Computed values

Formula & Space group & Method & Remark & Result & experiment \\
\hline
Ac2NiVO6 & C2/m & r2SCAN+U & - & largest atom-resolved magnetic moment 1.68 μ_B; magnetisation μ$_{0M}$ 0.28 T; ferromagnetic stabilization energy relative to the lowest competing magnetic order 2 meV per magnetic atom & - \\
PaUTi & P-6m2 & r2SCAN & - & largest atom-resolved magnetic moment 0.84 μ_B; magnetisation μ$_{0M}$ 0.00 T; modulus of the electron spin polarization P(E$_{F}$) 0.0 %; ferromagnetic stabilization energy relative to the lowest competing magnetic order -39 meV per magnetic atom & - \\
cubic Laves phase Ir$_{2}$Np & - & r2SCAN & - & largest atom-resolved magnetic moment 3.59 μ_B; magnetisation μ$_{0M}$ 0.77 T; modulus of the electron spin polarization P(E$_{F}$) 47 %; ferromagnetic stabilization energy relative to the lowest competing magnetic order 19 meV per magnetic atom & ordered moment 0.6 μB (polycrystal, for Np, 237Np Mössbauer hyperfine field) \\
CeAlSi2 & P-3m1 & r2SCAN & - & largest atom-resolved magnetic moment 0.90 μ_B; magnetisation μ$_{0M}$ 0.14 T; modulus of the electron spin polarization P(E$_{F}$) 26 %; ferromagnetic stabilization energy relative to the lowest competing magnetic order 4 meV per magnetic atom & - \\
U$_{2}$Y$_{5}$O$_{12}$ & P1 & r2SCAN+U & the magnetic order is undecided & largest atom-resolved magnetic moment 1.61 μ_B; magnetisation μ$_{0M}$ 0.13 T; ferromagnetic stabilization energy relative to the lowest competing magnetic order 0.0 meV per magnetic atom & - \\
Al$_{2}$RhMn & I4/mmm & r2SCAN & - & largest atom-resolved magnetic moment 3.36 μ_B; magnetisation μ$_{0M}$ 0.00 T; modulus of the electron spin polarization P(E$_{F}$) 0.0 %; ferromagnetic stabilization energy relative to the lowest competing magnetic order -120 meV per magnetic atom & - \\
PdMnK$_{2}$Cl$_{6}$ & I4/m & r2SCAN+U & - & largest atom-resolved magnetic moment 4.38 μ_B; magnetisation μ$_{0M}$ 0.00 T; ferromagnetic stabilization energy relative to the lowest competing magnetic order -6 meV per magnetic atom & - \\
K2WReO6 & Fm-3m & r2SCAN+U & - & largest atom-resolved magnetic moment 0.87 μ_B; magnetisation μ$_{0M}$ 0.00 T; modulus of the electron spin polarization P(E$_{F}$) 0.0 %; ferromagnetic stabilization energy relative to the lowest competing magnetic order -165 meV per magnetic atom & - \\